Calculated properties

Task: estimate the r2SCAN+D3(BJ) result for a Bi_{S} center (next to 2 Mo and 1 Nb) in Mo3NbS3Se5 (Cm, no. 8) (1-in-6 replacement) (remark: doubtful: the average over energy may be far from the value at the Fermi level itself, and can even change the other way).
Answer: density of states N(E) averaged over approximately E_F ± 0.4 eV 0.255 states/eV per atom

Q: What does DFT (PBEsol) give for PtCu3 (Pm-3m)?
A: The density of states N(E) averaged over approximately E_F ± 0.4 eV is 0.523 states/eV per atom.

Q: What does DFT (PBEsol) give for a S_{C} center in hafnium thallium carbide Hf2TlC (P6_3/mmc, no. 194) (doped with 12.5% sulfur)?
A: The density of states N(E) averaged over approximately E_F ± 0.4 eV is 0.307 states/eV per atom.

Q: What does HISS give for a Cd_{In} center in intermetallic AgZnIn (P3m1, no. 156) (1-in-9 replacement) (remark: doubtful)?
A: The density of states N(E) averaged over approximately E_F ± 0.4 eV is 0.249 states/eV per atom.

Q: What does v2-sregTM give for intermetallic WNi2Co (Ama2, no. 40)?
A: The density of states N(E) averaged over approximately E_F ± 0.4 eV is 0.801 states/eV per atom.

Task: estimate the HSEsol result for Zr substituting for La in MgLaIr2Ge2 (P-3m1) (1 in 6).
Answer: density of states N(E) averaged over approximately E_F ± 0.4 eV 0.496 states/eV per atom

Task: estimate the DFT (LDA) result for a neutral Ru-on-Sn antisite in Ru2GeSn (P4/mmm) (32-atom cell).
Answer: density of states N(E) averaged over approximately E_F ± 0.4 eV 0.517 states/eV per atom

Task: estimate the DFT (r2SCAN) result for a Li_{Cu} center in intermetallic Ca4Cu (Cc, no. 9) (1-in-6 replacement).
Answer: density of states N(E) averaged over approximately E_F ± 0.4 eV 0.891 states/eV per atom

Task: estimate the DFT (LDA) result for a neutral Ca-on-Pd antisite (site 2 of 4) in Ca2MnPd9 (P4/mmm) (24-atom cell).
Answer: density of states N(E) averaged over approximately E_F ± 0.4 eV 0.653 states/eV per atom, DOS spin polarization near E_F 0.25 %, total magnetization of the cell 8.648 μ_B and largest local magnetic moment (spin contribution) 3.908 μ_B

Q: What does HSE12s give for a neutral V_{Ag} center in Sn2AgTeSe3 (R-3m, no. 166) (simulation box of 28 atoms)?
A: The density of states N(E) averaged over approximately E_F ± 0.4 eV is 0.319 states/eV per atom.

Task: estimate the rev-vdW-DF2 result for Ti3MoAl2 (P-3m1).
Answer: density of states N(E) averaged over approximately E_F ± 0.4 eV 0.609 states/eV per atom

Task: estimate the DFT (PBEsol) result for an Au_{Ni} center (next to 12 Ni) in intermetallic Fe3Ni13 (P-6m2, no. 187) (1-in-39 replacement).
Answer: density of states N(E) averaged over approximately E_F ± 0.4 eV 1.008 states/eV per atom, DOS spin polarization near E_F -55.89 %, total magnetization of the cell 48.24 μ_B and largest local magnetic moment (spin contribution) 2.846 μ_B

Q: What does DFT (LDA) give for an As_{S} center (site 1 of 2) in Zr4S2Se5Te (P3m1, no. 156) (1-in-6 replacement)?
A: The density of states N(E) averaged over approximately E_F ± 0.4 eV is 0.253 states/eV per atom.

Task: estimate the DFT (r2SCAN) result for a neutral Cu_{Pt} center in intermetallic PtCu2Al (P4/mmm, no. 123) (simulation box of 32 atoms).
Answer: density of states N(E) averaged over approximately E_F ± 0.4 eV 0.352 states/eV per atom

Q: What does SCAN+rVV10 give for intermetallic NiPdCuSn (F-43m, no. 216)?
A: The density of states N(E) averaged over approximately E_F ± 0.4 eV is 0.498 states/eV per atom.

Q: What does BEEF-vdW give for a Bi_{Ti} center in titanium silicide TiSi2 (P3_212, no. 153) (1-in-9 replacement)?
A: The density of states N(E) averaged over approximately E_F ± 0.4 eV is 0.423 states/eV per atom.

Task: estimate the hybrid DFT (HSE06) result for a neutral V_{Ru} center in strontium lanthanum ruthenium silicide SrLaRu2Si2 (P4mm, no. 99) (simulation box of 24 atoms).
Answer: density of states N(E) averaged over approximately E_F ± 0.4 eV 0.516 states/eV per atom

Task: estimate the hybrid DFT (HSE06) result for a neutral Ni-on-Ti antisite (15-fold site) in Ti10NiSnSb4 (C2) (32-atom cell).
Answer: density of states N(E) averaged over approximately E_F ± 0.4 eV 0.609 states/eV per atom

Q: What does DFT (r2SCAN) give for a neutral V_{Sc} center (site 2 of 3) in intermetallic MgSc5Pt4 (P4/mmm, no. 123) (simulation box of 40 atoms) (remark: doubtful: a label or description may not fit the structure that was computed)?
A: The density of states N(E) averaged over approximately E_F ± 0.4 eV is 0.649 states/eV per atom.

Task: estimate the r2SCAN+rVV10 result for a neutral Co_{Fe} center in intermetallic FeCo2 (P4/mmm, no. 123) (simulation box of 24 atoms).
Answer: density of states N(E) averaged over approximately E_F ± 0.4 eV 0.700 states/eV per atom, DOS spin polarization near E_F -61.67 %, total magnetization of the cell 52.27 μ_B and largest local magnetic moment (spin contribution) 3.028 μ_B

Q: What does BEEF-vdW give for low-temperature orthorhombic NiLa2O4?
A: The density of states N(E) averaged over approximately E_F ± 0.4 eV is 0.257 states/eV per atom, the DOS spin polarization near E_F is -46.14 % and the largest local magnetic moment (spin contribution) is 0.460 μ_B.
In the lab, it shows an ordered moment of 1.7 μB (for Ni, roughly, by neutron diffraction).

Task: estimate the hybrid DFT (HSE06) result for W3Nb4C3N4 (P3m1, no. 156).
Answer: density of states N(E) averaged over approximately E_F ± 0.4 eV 0.149 states/eV per atom

Q: What does MS-B86bl give for Hf6B3N2 (C2/m, no. 12)?
A: The density of states N(E) averaged over approximately E_F ± 0.4 eV is 0.359 states/eV per atom.

Q: What does MS0 give for Rh6Al6SiGe2 (R-3)?
A: The density of states N(E) averaged over approximately E_F ± 0.4 eV is 0.397 states/eV per atom.